AgCuO2 (R-3m): theory against experiment

### Volume
| source | value | notes |
|---|---|---|
| r2SCAN | 11.7 Å³/atom | calculated |
| r2SCAN+U | 11.71 Å³/atom | calculated |
| expt. | 12.39 Å³/atom | diffraction |